DFT results

GaAlO3 (R32), neutral Ga vacancy, 40-atom cell, from the pure elements / PBE+D3(BJ) (remark: doubtful: it includes the strain energy of another functional's geometry) / formation energy 9.29 eV
InGa2P2As (P3m1), S substituting for P (next to 4 Ga), 1 in 8 / hybrid DFT (HSE06) (remark: doubtful) / net spin moment of the cell 0.000 μB / largest spin moment on one atom 0.000 μB
ZnMgSi2O6 (R3), neutral Zn_Mg center, 40-atom host supercell / DFT (PBEsol) / mean outward shift of the defect site's first shell of neighbours 0.014 Å / largest shift of a host atom 0.023 Å
AlF3 (Pm-3m), neutral Al vacancy, 32-atom cell, Al-rich / vdW-DF-C09 / formation energy 17.49 eV
Al3In (P63/mmc), (0001) face, 7.7 Å thin film / AM05 (remark: doubtful: it includes the strain energy of another functional's geometry) / surface energy 0.61 J/m2
VTi3O8 (Cm) / DFT (PBEsol) / largest spin moment on one atom 0.656 μB
sapphire (alumina), P_O center, 1 in every 24 substituted / DFT (PBE) / net spin moment of the cell 1 μB / largest spin moment on one atom 0.295 μB
SiGe (C2/m), neutral H interstitial, 36-atom cell, Si-rich / SevenNet-0 (machine-learned potential) / formation energy 0.68 eV
As2Se3 (arsenic triselenide) (R-3m), sheet, 2 ML / DFT-LDA / ionization potential 5.12 eV
B2 FeCo (Pm-3m), (110) surface, 7.9 Å film / DFT (PBEsol) / density of states within about 0.2 eV of the Fermi level 0.693 states/eV per atom / spin polarisation near the Fermi level -57.57 % / largest spin moment on one atom 2.829 μB
Sn4Ge2Se3Te3 (Pm), Au_Ge center (next to 1 Se and 5 Te), 1 in every 4 substituted / DFT (PBEsol) / lattice constant a 7.343 Å / lattice constant b 4.182 Å / lattice constant c 10.42 Å / mean distance from the doped site to its 6 nearest neighbours 2.931 Å / change in volume per atom -1.776 %
Ga3Zr, (100) film, approximately 10 Å thick, with Al on the outermost Ga sites / DFT (PBEsol) / calculated band gap 0.00 eV
vacancy-ordered double perovskite rubidium hexaiodoplatinate, Se_I center, 1 in every 24 substituted / DFT (PBEsol) / lattice constant a 11.10 Å / mean distance from the doped site to its nearest neighbour 2.441 Å / change in volume per atom -1.320 %
Al2Cu (C2/m), (100) surface, 13.4 Å film / DFT (PBE) / mean distance to the nearest neighbour 2.633 Å / distance between the film's outermost nuclei 11.43 Å / shortest distance between two atoms 2.619 Å
W2Hf2C3 (R-3m), Cl_C center (next to 3 Hf and 3 W), 1 in every 12 substituted / DFT (PBE) / lattice constant a 3.177 Å / lattice constant c 31.74 Å / mean distance from the doped site to its 6 nearest neighbours 2.541 Å / change in volume per atom 3.295 %
NiPdCoMn (Pmm2) / WC / density of states within about 0.2 eV of the Fermi level 0.892 states/eV per atom / mean Fermi velocity 2.593 10⁵ m/s / spin polarisation near the Fermi level -32.70 % / largest spin moment on one atom 3.236 μB
alpha-diplatinum silicide, (100) face, 9.8 Å thin film / DFT (PBE) (remark: doubtful: it includes the strain energy of another functional's geometry) / surface energy 1.48 J/m2
AlGa2InAs4 (Pm), neutral Ga_Al center, 32-atom host supercell / hybrid DFT (HSE06) (remark: doubtful) / calculated widest gap near the Fermi level 0.797 eV
Al6Co (Immm), (010) face, 5.6 Å thin film / DFT (PBE) / density of states within about 0.2 eV of the Fermi level 0.541 states/eV per atom
InBi (indium bismuthide) (F-43m), (110) face, 19.3 Å thin film / DFT (PBE) / mean distance to the nearest neighbour 2.956 Å / distance between the film's outermost nuclei 17.59 Å / shortest distance between two atoms 2.939 Å
TaO2 (I41/amd) / DFT (r2SCAN) / volume 11.8 Å³/atom [lab value: TaO2 (I41/a): volume 11.31 Å³/atom (diffraction)]
Ni3Pd2, (100) film, slab thickness ca. 7 Å, Miller indices {211} in the underlying cubic lattice, Pt substitution at the outermost Pd positions / DFT (PBEsol) / magnetic moment 0.59 μB/atom
TiNaKO3 (C2/c), neutral V_K center, 36-atom host supercell / DFT (PBEsol) / mean outward shift of the defect site's first shell of neighbours 0.136 Å / largest shift of a host atom 0.194 Å
Ru2Br3I3 (Amm2), Te_I center (site 2 of 2), doped with 16.7% tellurium / PBE+D3(BJ) (remark: doubtful) / mean distance from the doped site to its 2 nearest neighbours 2.530 Å
HfTi2CN2 (I4/mmm) / DFT (PBE) / lowest optical phonon at the zone centre (negative if imaginary) 182.2 cm⁻¹
NiVHfSi2 (I-4m2) / MACE-MPA-0 (machine-learned potential) / formation energy -0.58 eV/atom
TiCu (P-6m2), (11-20) surface, 6.8 Å film / DFT (PBE) / density of states within about 0.2 eV of the Fermi level 1.288 states/eV per atom
Sb2Te3 (antimony telluride) (R-3m), sheet, 1L / DFT-LDA / ionization potential 5.18 eV
α-MoSi2 (I4/mmm), (001) surface, 11.8 Å film / DFT-LDA / density of states within about 0.2 eV of the Fermi level 0.384 states/eV per atom
Sn3Ge3N8 (P-6) / DFT (r2SCAN) / volume 14.3 Å³/atom
Pd2Si (Pnma), neutral Pd vacancy (4-fold site), 24-atom cell, Pd-rich / DFT (PBEsol) / formation energy 1.75 eV
MoW2GeSi5 (Cm), (010) face, 4.6 Å thin film / DFT (PBEsol) / surface energy 2.32 J/m2